Simulation summary

H₂SO₃ in P1 by HSE06@PBE => calculated electronic band gap 7.0 eV
InScZnO₄ in R3m, +1.6% biaxial strain parallel to (112̄0), zero out-of-plane strain by DFT-PBEsol => average nearest-neighbor distance 2.050 Å, shortest O–neighbor distance in the first coordination shell 1.978 Å, distance from oxygen to the furthest atom in its first coordination sphere 2.269 Å
CdAg in Pm3̄m by DFT-PBE => density ρ 9.373 g/cm3, average nearest-neighbor distance 2.938 Å, lattice parameter along the a axis 3.392 Å, mean distance d_avg of the 8 nearest atoms from the Cd site 2.938 Å [observed: a = 3.34 Å (CsCl type (B2))]
FePtNi in P3m1, -0.8% (112̄0) biaxial strain by EAM (force field) => volume per atom 12 Å³ per atom
HfGeTi₂O₈ in Pmm2 by GLLB-SC => calculated direct band gap 4.332 eV
Pb₃Mg₃Sb₂WO₁₄ in P321 by CHGNet 0.3.0 (machine-learned potential) => lowest Γ-point phonon frequency excluding acoustic modes (imaginary reported as negative) 39.22 cm-1
KO₃Br in R3m by HSE06@PBE => calculated direct band gap 5.253 eV
Al3BN4 in Cmc21 by DFT-r2SCAN => lowest Γ-point phonon frequency excluding acoustic modes (imaginary reported as negative) 239.5 cm-1, average ε∞ 4.428, orientationally averaged refractive index in the long-wavelength limit 2.104
CdCoO3 in Pm-3m by LAK (remark: doubtful: it includes the strain energy of another functional's geometry) => total-energy difference E − E_P4/mmm 13.89 meV atom⁻¹
fluorite-type PtSn₂ by DFT-PBE => density of electronic states g(E) within roughly 0.2 eV on either side of the Fermi level 0.363 states/eV per atom, average vF 8.860 10⁵ m/s, G_VRH 24.56 GPa, E_VRH 67.62 GPa, stiffness matrix element C11 132.3 GPa, stiffness matrix element C12 70.62 GPa
TaW₂N₃ in P3̄m1 by DFT-PBEsol => density ρ 16.08 g/cm3, average nearest-neighbor distance 2.179 Å, lattice parameter along the a axis 2.834 Å, c lattice constant 8.773 Å, mean distance d_avg of the 6 nearest atoms from the W site 2.183 Å
Sn₈S₂Se₃Te₃ in Pmm2, +1% (010) biaxial strain by DFT-PBE => strain energy per atom 1.094 meV atom⁻¹, mean in-plane normal stress in the tension-positive convention 0.600 GPa
Ta₂O₅ in Pmmn, +1.5% strain applied along the [001] axis by PET-OMat-S (machine-learned potential) => volume per atom 14 Å³ per atom [observed: unstrained Ta2O5 (Pmmm): volume = 12.73 Å³/atom (diffraction)]
Ge₄S₅TeSe₂ in Cm by DFT-PBE (remark: doubtful: it includes the strain energy of another functional's geometry) => ΔEf -0.1 eV/atom
wurtzite InN in P63mc, +2.4% uniaxial strain along [0001], other dimensions held by WC => strain energy per atom 5.516 meV atom⁻¹, σ (uniaxial, tension positive) 4.656 GPa
AsGaN₂ in P3m1, keeping the InGaN₂ lattice by DFT-PBEsol (remark: without LO-TO splitting) => maximum zone-center phonon frequency (no LO-TO splitting) 518 cm-1
2H-PbI2 in P-3m1, -2.25% biaxial strain in the (0001) plane by DFT (LDA) => strain energy per atom 3.799 meV atom⁻¹, mean in-plane normal stress in the tension-positive convention -0.708 GPa
CaCO3 in Pnma, +2% biaxial strain in the (010) plane by DFT-PBE => hole eff. mass (directional harmonic avg.) 2.951 m_e, strain energy per atom 2.508 meV atom⁻¹, mean in-plane normal stress in the tension-positive convention 1.799 GPa
Pt₅SSe₆Te₃ in P3m1, +1% biaxial strain parallel to (0001), zero out-of-plane strain by optB88-vdW => calculated electronic band gap 0.0 eV
MgGeN₂ in P3m1 by PET-MAD-S 1.6+D3(BJ) (machine-learned potential) (remark: without LO-TO splitting) => maximum zone-center phonon frequency (no LO-TO splitting) 859 cm-1
TaBiV₂O₁₀ in P4, keeping the TaNbV₂O₁₀ lattice by DFT-PBEsol => calculated direct band gap 1.018 eV
Zn₃Ga₂O₆ in R3m by DFT-PBEsol => volume per atom 11 Å³ per atom
TaSiC2 in P3m1, +1.2% biaxial strain in the (0001) plane by DFT-PBEsol => lattice parameter along the a axis 3.232 Å, c lattice constant 16.37 Å, density ρ 7.841 g/cm3, average nearest-neighbor distance 1.966 Å, shortest C–neighbor distance in the first coordination shell 1.902 Å, distance from carbon to the furthest atom in its first coordination sphere 2.138 Å
Mg₃GaAlO₆ in R3m, +1% strain applied along the [0001] axis by MACE-MPA-0 (machine-learned potential) => strain energy per atom 0.744 meV atom⁻¹, σ (uniaxial, tension positive) 2.119 GPa